Computed values

cubic W₄GaS₈(001) surface (F4̄3m) (t_film = 9.8 Å) was studied in GGA-PBE, where its WF equals 4.6 eV. Within GGA-PBE, the (100) surface of LaNi2As2 (P4/nmm) (4.2 Å film) is found to have a theoretical band gap of 0.0 eV. Within GGA-PBE, orthorhombic ordered W₀.₂Mo₀.₈C(010) surface (Amm2) (t_film = 21.7 Å) is found to have a mean density of states in a window of roughly ±0.2 eV centred on EF of 0.301 states/eV per atom. Within MACE-MPA-0 (machine-learned potential), rhombohedral ordered CdSn₀.₅Ge₀.₅O₃ (R3) is found to have a C44 of 70.17 GPa, a highest Γ-point phonon frequency of the simulation cell of 675.5 1/cm, a Hill-averaged Poisson ratio of 0.290, a polycrystalline P-wave velocity of 5.904 km/s, a transverse elastic wave velocity in the polycrystal of 3.210 km/s and a Debye characteristic temperature from elastic data of 468.9 K. Within WC, a neutral La-on-Nb antisite (site 1 of 2) in LaYNb2O8 (C2) (24-atom cell, from the pure elements) (remark: doubtful: it includes the strain energy of another functional's geometry) is found to have an energy of formation of 4.1 eV. monoclinic AuAl (P2₁/m) was studied in GGA-PBE, where its V/N equals 18 Å³/atom. Within GGA-PBE, orthorhombic Mo₂NiB₂(010) surface (t_film = 6.7 Å) (remark: doubtful: it includes the strain energy of another functional's geometry) is found to have a specific surface energy of 3.0 J m-2. A (001) thin film of SrSnP (approximately 9 Å thick, indexed in the unit cell of the ordered structure) was studied in GGA-PBEsol, where its WF equals 4.6 eV. Within LDA (VWN), MgCdTi2O6 (R3) (remark: doubtful: it includes the strain energy of another functional's geometry) is found to have a formation energy referenced to the R3c phases of CdTiO₃ and MgTiO₃ of 11.40 meV/atom. rhombohedral Li₂TaSbO₆(112̄0) surface (R3̄) (t_film = 10.3 Å) was studied in GGA-PBEsol, where its specific surface energy equals 1.4 J m-2. Measurements on Ge (Fd-3m) find a volume of 22.63 Å³/atom (diffraction). diamond-cubic Ge (Fd-3m) was studied in PET-OMAD-S (machine-learned potential), where its V/N equals 23 Å³/atom. tetragonal PbBi(110) surface (P4/mmm) (t_film = 7.3 Å) was studied in GGA-PBEsol, where its WF equals 4.0 eV.